Computed values

Crystal, Symmetry, System, experiment, Theory, Remark, Result
monoclinic KTiPSe5(001) slab, C2/m, d_slab = 13.1 Å, -, PET-OMAD-S (machine-learned potential), -, surface energy 0.05 J/m2
rhombohedral ordered In0.2Al0.8As0.2Sb0.8(11-20) slab, R3m, d_slab = 8.7 Å, -, r2SCAN+D3(BJ)-ATM, -, ionization energy 5.13 eV
monoclinic Pb2RuBiO6(001) slab, P21/c, d_slab = 16.6 Å, -, DFT (PBEsol), not the ground state, density of states within about 0.2 eV of the Fermi level 0.309 states/eV per atom; spin polarisation near the Fermi level 12.03 %; largest spin moment on one atom 1.397 μB
tetragonal dinickel boride (Ni2B), I4/mmm, -, "Ni2B (I4/mcm): band gap 0 eV (metallic, no gap)", DFT (r2SCAN), -, calculated band gap 0.00 eV
cubic Rh2CuAl(110) slab, Fm-3m, d_slab = 10.4 Å, -, hybrid DFT (HSE06), -, calculated band gap 0.00 eV
monoclinic LiSr2Fe2N3, C2/c, "neutral strontium vacancy (VSr), calculated in a cell of 32 atoms", -, DFT (r2SCAN), -, density of states within about 0.4 eV of the Fermi level 0.155 states/eV per atom; spin polarisation near the Fermi level -0.77 %; net spin moment of the cell 0.281 μB; largest spin moment on one atom 2.462 μB
rhombohedral HfPtGa6, R-3m, "neutral interstitial hafnium (Hf_i), calculated in a cell of 32 atoms", -, DFT (LDA), -, density of states within about 0.4 eV of the Fermi level 0.349 states/eV per atom
orthorhombic lithium metazirconate (Li2ZrO3), Cmmm, -, "Li2ZrO3 (C2/c): smallest direct gap 5.5 eV (powder, UV-vis diffuse reflectance)", HSE12s, -, calculated band gap 5.43 eV
orthorhombic ordered In1.5Ga1.5S4, Imm2, "neutral indium vacancy (VIn) (6-fold site), vs. pure elements, 28 atoms/cell", -, DFT (PBEsol), -, defect formation energy 0.49 eV
PtCuBi2, P-3m1, -, -, DFT (r2SCAN), -, density of states within about 0.4 eV of the Fermi level 0.394 states/eV per atom
Ti2InN MAX phase(11-20) slab, -, d_slab = 6.1 Å, -, hybrid DFT (HSE06), doubtful: it includes the strain energy of another functional's geometry, surface energy 1.83 J/m2
monoclinic HfSnPtS6, Cm, -, -, rev-vdW-DF2, -, energy of formation -0.88 eV/atom
triclinic VRuO3(010) slab, P-1, d_slab = 8.5 Å, -, DFT (PBEsol), -, net moment 0.03 μB/atom
Pd2Cu2Sn, C2/m, "(010) surface, 8.0 Å film", -, DFT (PBEsol), -, work function 4.75 eV
monoclinic MgCd4HgS6, Cm, "neutral sulfur vacancy (VS) (site 6 of 6), vs. pure elements, 36 atoms/cell", -, DFT (PBEsol), -, defect formation energy 2.72 eV
NbCuTe2, P21/m, -, -, SevenNet-0 (machine-learned potential), -, energy of formation -0.36 eV/atom
trigonal In2AlN3(10-10) slab, P-3m1, d_slab = 13.6 Å, -, hybrid DFT (HSE06), doubtful, work function 5.03 eV
cubic AgCuSn, F-43m, "lead at the silver position (PbAg), sublattice concentration 1/8", -, r2SCAN+rVV10, -, density of states within about 0.4 eV of the Fermi level 0.345 states/eV per atom
triclinic ordered GaTe0.5S2.5, P1, -, -, WC, doubtful: it includes the strain energy of another functional's geometry, energy of formation -0.35 eV/atom
hexagonal NaGeP(11-20) slab, P63mc, d_slab = 7.2 Å, -, HISS, -, calculated band gap 1.27 eV
Fe2Co, P-6m2, "(11-20) surface, 3.6 Å film", -, hybrid DFT (HSE06), "doubtful: the cells may differ in a second way, such as a distortion that only some of them made, so their differences needn't come from the stated change", work function 3.54 eV
rhombohedral Co25Pb2, R-3m, two widely spaced dopants, -, PET-OMat-S (machine-learned potential), -, interaction energy of the pair (negative for attraction) -0.078 eV
tetragonal ordered Cd0.5Zn0.5Si0.5Ge0.5As2, I-4, -, -, hybrid DFT (HSE06), -, energy of formation -0.21 eV/atom
orthorhombic NaMg2AlSe2S2, Fmm2, -, -, WC, -, bulk modulus 36 GPa
GdBiO3, Cm, -, "GdBiO3 (fluorite-type cubic, Fm-3m): band gap 2.25 eV (powder, UV-Vis diffuse reflectance)", DFT (r2SCAN), -, calculated band gap 3.13 eV
tetragonal TaRu2Pt, P4/mmm, "neutral carbon interstitial defect (C_i), calculated in a cell of 32 atoms", -, DFT (r2SCAN), -, density of states within about 0.4 eV of the Fermi level 0.522 states/eV per atom
hexagonal Nb2CN, P-6m2, -, -, DFT (r2SCAN), -, lattice constant a 3.037 Å; lattice constant c 10.95 Å; density 8.047 g/cm³; mean distance to the nearest neighbour 2.196 Å; shortest distance between two atoms 2.178 Å
tetragonal ordered Sn0.5Ge3.5C(100) slab, I-4m2, d_slab = 7.4 Å, -, DFT (LDA), -, work function 4.59 eV
rhombohedral Y8Ge3TeSe4, R-3m, "neutral boron interstitial defect (B_i), vs. pure elements, 32 atoms/cell", -, rMS-RPBEl, doubtful: it includes the strain energy of another functional's geometry, defect formation energy 2.22 eV
CsZn4As3, P4/mmm, "neutral As vacancy (8-fold site), 32-atom cell, from the pure elements", -, DFT (LDA), doubtful: it includes the strain energy of another functional's geometry, defect formation energy 2.06 eV
monoclinic Fe2Pt2Cu3Ni3, Pm, -, -, EAM (force field), -, transverse speed of sound in a polycrystal 2.018 km/s; elastic Debye temperature 295.4 K
monoclinic K2H2FeOF5, C2/c, "strontium at the potassium position (SrK), sublattice concentration 1/8", -, HSE12, -, calculated widest gap near the Fermi level 4.592 eV; calculated gap between filled and empty levels 0.067 eV; net spin moment of the cell 19 μB; largest spin moment on one atom 4.293 μB